DFT results

crystal	space group	case	theory	remark	result	experiment
CuAl2PTe2	I-4m2, No. 119	-	HSE12	-	calculated direct gap Eg,dir 1.831 eV	-
NaCuZrSe3	Cmcm, No. 63	-	HSE06	-	calculated direct gap Eg,dir 1.002 eV	NaCuZrSe3 (Pnma): optical gap 1.0 eV (at an unstated temperature, by diffuse reflectance, on a powder)
Ag2GeS3	Cc	+3% biaxial strain in the (001) plane, other dimensions held	MN15	-	calculated direct gap Eg,dir 2.981 eV	unstrained Ag2GeS3 (Cmc21): smallest direct gap 2.13 eV (powder, UV-vis diffuse reflectance)
N2O (dinitrogen monoxide)	Pnma, No. 62	-	DD-r²SCANH	-	calculated direct gap Eg,dir 11.01 eV	-
In2Si2O7 (indium pyrosilicate)	Fd-3m, No. 227	at 15 GPa	HSE06	-	calculated direct gap Eg,dir 4.781 eV	-
TiSHCl	R3m, No. 160	-0.8% biaxial strain in the (0001) plane	rVV10	-	calculated direct gap Eg,dir 1.412 eV	-
ordered SnSe0.5Te0.5	Pmn2_1, No. 31	+1.6% uniaxial strain along [100]	HSE06	-	calculated direct gap Eg,dir 1.100 eV	-
Zn3Se2Te	I-4m2, No. 119	-	HSE06	-	calculated direct gap Eg,dir 2.022 eV; median of the optical transition energies 6.157 eV	-
C12H10Cl2ZnN2O4	P-1, No. 2	-	LDA	-	calculated direct gap Eg,dir 2.435 eV	-
GeSiO4	Fdd2	+3% uniaxial strain along [001]	r²SCAN0	-	calculated direct gap Eg,dir 7.468 eV	-
Sc2OS2	P4/nmm, No. 129	+3.6% biaxial strain in the (001) plane	TM	doubtful: the gap is so narrow that the bands may be crossed or inverted	calculated direct gap Eg,dir 0.196 eV	-
CsRbBrI	P4/mmm, No. 123	-3% uniaxial strain along [100]	r²SCAN+D4	-	calculated direct gap Eg,dir 4.409 eV	-
Sn2WMoS8	P3m1, No. 156	-1.5% uniaxial strain along [1-100]	r²SCAN+D3(BJ)	doubtful: the gap is so narrow that the bands may be crossed or inverted	calculated direct gap Eg,dir 1.044 eV	-
ordered GeS0.75Te0.25	Amm2, No. 38	-	PBEsol	doubtful: the gap is so narrow that the bands may be crossed or inverted	calculated direct gap Eg,dir 0.049 eV	-
AlHfTaO6	P42nm	-	HSE06	-	calculated direct gap Eg,dir 4.404 eV	-
ordered KTe0.75Se0.25	Pm, No. 6	-	HSE06	-	calculated direct gap Eg,dir 1.624 eV; median of the optical transition energies 5.399 eV	-
Rb2SrCdSb2	P-4m2, No. 115	on the lattice of Rb2SrCdAs2	r²SCAN+D4+SOC	-	calculated direct gap Eg,dir 1.200 eV	-
Mg4ZnCdO6	C2, No. 5	+1% uniaxial strain along [010]	HSE06	-	calculated direct gap Eg,dir 3.992 eV; mh* (harmonic average over directions) 0.895 m_0; E_strain 0.725 meV/atom; σ_uniaxial (tensile > 0) 2.486 GPa	-
Li2Ta2SeTe3	P3m1, No. 156	at 1 GPa	r²SCAN0	-	calculated direct gap Eg,dir 1.938 eV	-
ordered MgS0.5Te0.5	Pmc2_1, No. 26	-	HSE06	-	calculated direct gap Eg,dir 3.082 eV	-
ordered Mg0.5Zn0.5Se	R3m, No. 160	+2.4% biaxial strain in the (10-10) plane, other dimensions held	SCAN	-	calculated direct gap Eg,dir 1.862 eV	-
Bi2GeO5	Cmc2_1, No. 36	-	LDA	-	calculated direct gap Eg,dir 2.520 eV	Bi2GeO5 (orthorhombic, Cmc21): optical gap 3.35 eV (powder, nanostructure, from absorption edge near 370 nm, nanosheet microflowers, UV-vis diffuse reflectance)
RuAl2	Fddd	+3.6% uniaxial strain along [010]	HSE06	-	calculated direct gap Eg,dir 1.707 eV; E_strain 15.90 meV/atom; σ_uniaxial (tensile > 0) 9.947 GPa	-
Br	P21/c	-	DD-r²SCANH	-	calculated direct gap Eg,dir 2.162 eV	-